Boltzmann equation in PET-MAD, on a structure that the potential relaxed and DFT didn't gives ThCoBi (F-43m) (temperature: 300) a mean lattice thermal conductivity at 300 K by the Boltzmann equation in a learned potential of 7.14 W/(m K), a lattice thermal conductivity in its best direction at 300 K by the Boltzmann equation in a learned potential of 7.14 W/(m K), a lattice thermal conductivity in its worst direction at 300 K by the Boltzmann equation in a learned potential of 7.14 W/(m K), a ratio of the best direction's lattice thermal conductivity to the worst's at 300 K by the Boltzmann equation in a learned potential of 1.00, a mean lattice thermal conductivity with one isotope of each element at 300 K by the Boltzmann equation in a learned potential of 7.14 W/(m K) and a mean width of the phonons, as a share of their frequency, at 300 K by the Boltzmann equation in a learned potential of 1.9 %. DD-r2SCANH with spin-orbit coupling predicts that monoclinic LaS2 has an excess of the least direct gap over the band gap by DD-r2SCANH of 0.54 eV. r2SCAN gives LiH (P63/mmc) a shear modulus of 22.2 GPa and a Young's modulus of 53.4 GPa. In the lab, LiH (Fm-3m) shows a shear modulus of 35 GPa (polycrystal, 298 K, 7Li isotope, ultrasound) and a Young's modulus of 76 GPa (polycrystal, 298 K, 7Li isotope, ultrasound). r2SCAN gives CaPdSn (Pnma) a volume of 22.6 Å³/atom. r2SCAN gives Mg2InB2 (P6_3/mmc) a density of 4.25 g/cm³, an energy above competing phases of 29 meV/atom, a cohesive energy of 3.78 eV/atom and a states at Fermi level of 0.20 per eV per atom. r2SCAN gives Sr2(CO3)F2 (Cm) (remark: without LO-TO splitting) a top optical phonon of 1486 cm-1. r2SCAN predicts that MgTiN2 (R-3m) has a mean electron mass of 0.49 m_e. r2SCAN+rVV10, harmonic gives Rb2K2CdP2 (R-3m) (element: K) a root-mean-square displacement of K along one axis at 298 K by r2SCAN with dispersion forces of 0.188 Å. r2SCAN+rVV10 gives Ba2NF (I4_1/amd) a volume of 22.7 Å³/atom. derived from perturbation theory for the dielectric response (r2SCAN) gives ZrNb2O6F2 (Cm) a largest principal refractive index of 2.36 and a largest principal Born charge of Zr of 7.41 e. r2SCAN predicts that CuZn2GaTe4 (I-42m) has an energy of formation of -0.45 eV/atom. r2SCAN+rVV10 predicts that RuSi4P4 (P1) has a static permittivity of 16.4. r2SCAN gives Y3NiC4 (Immm) a share of sunlight that a flat surface absorbs of 55 %, a plasmonic quality −ε1/ε2 at 633 nm of 0.00, a reflectance at 633 nm of 42 % and a share of daylight that a film 10 nm thick passes of 44 %. r2SCAN gives TiCu4 (I4/m) a density of 8.15 g/cm³, an energy above competing phases of 7 meV/atom, a cohesive energy of 4.14 eV/atom and a states at Fermi level of 0.42 per eV per atom. r2SCAN predicts that Co2ZnSi (Fm-3m) has a shear modulus of 100 GPa and a Young's modulus of 260 GPa. r2SCAN, at 300 K with vibrations gives ZnSe a volume at 300 K with vibrations by r2SCAN of 22.93 Å³ per atom. Experiment gives ZnSe (F-43m) a volume of 22.55 Å³/atom (diffraction). r2SCAN gives DyMg4CuAg4 (P4mm) a volume of 18.5 Å³/atom. r2SCAN gives Nb3SbS6 (P6_322) a net moment of 0.00 μB/atom. r2SCAN+rVV10 gives TeO2 (P2_12_12_1) a lowest optical vibration at Γ of 56 cm⁻¹, a highest vibration at Γ, with the longitudinal shift of 818 cm⁻¹ and a least principal static permittivity of 12.28. r2SCAN predicts that TmTl9 (P4/mmm) has a density of 11.38 g/cm³ and a states at Fermi level of 0.581 per eV per atom. HSE06 gives MoTc3Al2B4 (Amm2) a density of 7.72 g/cm³. r2SCAN, for one domain at 0 K predicts that KBaIrH6 (F-43m) has a size of the longitudinal piezoelectric coefficient d along c of 0.0 pC/N. r2SCAN gives K2Cd3Tl (P4332) an energy of formation of -0.10 eV/atom. r2SCAN predicts that ZrNi2Si2 (I4/mmm) has a density of 6.48 g/cm³, a cohesive energy of 5.71 eV/atom and a states at Fermi level of 0.51 per eV per atom. HSE06 gives PbSb2O6-type CaSb2O6 a calculated band gap of 4.75 eV. When it is measured, the band gap is 3.6 eV (layered structure). r2SCAN+D4 gives ordered Zr0.5Ti0.5Te2 (P2/m) a resistivity times mean free path, along the worst axis of 100.1 10⁻¹⁶ Ω m² and a mean plasma frequency within the layers of 2.23 eV. r2SCAN+D4 gives HgPtO2 (C2/m) a net moment of 0.00 μB/atom. PBE gives Fe3Co4H (I4/mmm) an energy of formation of 0.01 eV/atom. r2SCAN gives Ni2ZnSi (Fm-3m) an energy of formation of -0.37 eV/atom. PBEsol, Reuss's bound at 300 K predicts that Pr2BiN (P4/nmm) has a Reuss bulk modulus at 300 K by PBEsol of 62 GPa. anisotropic Eliashberg theory in PBEsol predicts that CuIn (P6/mmm) has a superconducting temperature by anisotropic Eliashberg theory of 0.0 K. r2SCAN+rVV10 gives YHO (Pnma) a net moment of 0.00 μB/atom.